Simulation summary

When Zr3SiN (space group Cmcm) is calculated with r2SCAN+rVV10, the net spin moment is 0.00 μB/atom.
We ran r2SCAN+rVV10 on Sc4C (space group P-3m1) and found that its calculated E_g is 0.00 eV.
When Fe4Ir3 (space group C2/m) is calculated with DFT (r2SCAN), the cell volume per atom is 13.2 Å3/atom.
When nitrogen in an interstitial position (N_{i}) in DyPtBi (space group F-43m) is calculated with revTPSS (remark: sensitive to the k-mesh), the E_b of one added N atom is -1.90 eV.
When CaCu4Al2 (space group I4/mmm) is calculated with DFT (r2SCAN), the calculated E_g is 0.00 eV.
We ran band alignment in G0W0 (on r2SCAN's bands) on Li4Hf3S8 (0001) (space group R-3m) and found that its G0W0 ionization potential of the most stable surface is 4.84 eV and its electron affinity from one-shot GW is 2.96 eV.
When TiRuGa (space group I4mm) (spin-unpolarized) is calculated with DFT (r2SCAN), the cell volume per atom is 14.5 Å3/atom.
We ran DFT (r2SCAN) on RbPrB12 (space group Fm-3m) and found that its heat of formation is -0.36 eV per atom.
In experiments on CaIn2O4 (orthorhombic, Pnma), the band gap is 3.88 eV (powder, diffuse reflectance). We ran hybrid DFT (HSE06) on CaIn2O4 (space group Fd-3m) and found that its calculated E_g is 3.56 eV.
When MgCdBr4 (1 0 0) (space group I-4) is calculated with DFT (r2SCAN), the E_surf is 0.10 J/m².
When Ca7CrSi8Te8O48 (space group C2) is calculated with r2SCANh (remark: the magnetic order is undecided), the maximum atomic magnetic moment μ_max is 3.36 Bohr magnetons and the magnetization is 0.06 T.
When Mn3Ge5Br16 (space group Cm) is calculated with DFT (r2SCAN), the D_calc is 3.96 g/cm3, the decomposition energy (negative if stable) is 28 meV atom⁻¹ and the atomisation energy per atom is 2.91 eV per atom.
We ran hybrid DFT (HSE06) on ZnMnGeO4 (space group Pnma) and found that its heat of formation is -1.75 eV per atom.
We ran DFT (r2SCAN) on CdNiSnO4 (space group Imma) and found that its cell volume per atom is 12.5 Å3/atom.
When AuAl31 (space group Pm-3m) is calculated with DFT (r2SCAN), the cell volume per atom is 16.1 Å3/atom.
We ran hybrid DFT (HSE06) on Sr3Ga3TaSi2O14 (space group P321) and found that its heat of formation is -2.78 eV per atom.
We ran DFT (r2SCAN) on Ag2GeO3 (space group P212121) and found that its cell volume per atom is 14.3 Å3/atom.
We ran DFT (r2SCAN) on Y2Ga7 (space group P-3m1) and found that its cell volume per atom is 18.9 Å3/atom.
When Co5Te4O11Cl4 (space group P-1) is calculated with r2SCAN+U+rVV10 (remark: the magnetic order is undecided), the net spin moment is 0.12 μB/atom.
When AsTeSe2 (space group P1) is calculated with optB86b-vdW, the D_calc is 5.06 g/cm3 and the decomposition energy (negative if stable) is 101 meV atom⁻¹.
We ran r2SCAN+U on FeB2O4 (space group P-1) and found that its net spin moment is 0.00 μB/atom.
We ran DFT (r2SCAN) on Zr2SnC MAX phase (0001) and found that its r2SCAN E_ad(CO) is -3.245 eV.
We ran r2SCAN+U, scaled to measurement on Mg4ZnO5 (space group Cmc21) and found that its photoluminescence (PL) emission energy of divalent manganese from r2SCAN with a Hubbard U correction is 2.38 eV.
We ran DFT (r2SCAN) on a neutral hafnium vacancy defect (v_{Hf}) in Hf7TiO16 (space group P2) (hafnium-rich environment) and found that its formation enthalpy is 16.45 eV.
We ran DFT (r2SCAN) on ScPdSn (space group P-62c) and found that its D_calc is 7.69 g/cm3, its decomposition energy (negative if stable) is -37 meV atom⁻¹, its atomisation energy per atom is 4.66 eV per atom and its density of states at the Fermi level is 0.33 per eV per atom.
We ran PET-MAD, on structures that it relaxed and DFT didn't on tetragonal WSi2 (1 1 0) (space group I4/mmm) (remark: on (110), next to Si and W) and found that its dissociative adsorption barrier of gas-phase CO (MLIP, on MLIP-relaxed structures) is 0.07 eV, its dissociation barrier of adsorbed CO (MLIP, on MLIP-relaxed structures) is 2.57 eV, its energy of the CO dissociation transition state, optimised and evaluated with a machine-learned interatomic potential is 0.07 eV and its machine-learned force field (MLFF) energy of side-by-side CO dissociation products at MLFF-optimized geometries is -1.35 eV.
When Ti4In3 (space group P63/m) is calculated with DFT (r2SCAN), the D_calc is 6.61 g/cm3, the decomposition energy (negative if stable) is 82 meV atom⁻¹, the atomisation energy per atom is 3.87 eV per atom and the density of states at the Fermi level is 0.45 per eV per atom.
When a neutral oxygen vacancy defect (v_{O}) in Sr3Fe2O7 (space group I4/mmm) (oxygen-rich environment) is calculated with r2SCAN+U, the formation enthalpy is 0.56 eV.
When CuScS2 (space group P3m1) is calculated with DFT (PBEsol), the heat of formation is -1.35 eV per atom.
When NiGaGe (space group F-43m) is calculated with DFT (r2SCAN), the cell volume per atom is 14.8 Å3/atom.
When Cu4Te3S (space group Pmn21) is calculated with hybrid DFT (HSE06), the calculated minimum direct energy gap is 0.82 eV, the calculated E_g^SOC is 0.77 eV, the D_calc is 5.96 g/cm3 and the decomposition energy (negative if stable) is 58 meV atom⁻¹.
We ran DFT (r2SCAN) on ScTi63 (space group Fmm2) and found that its heat of formation is 0.02 eV per atom.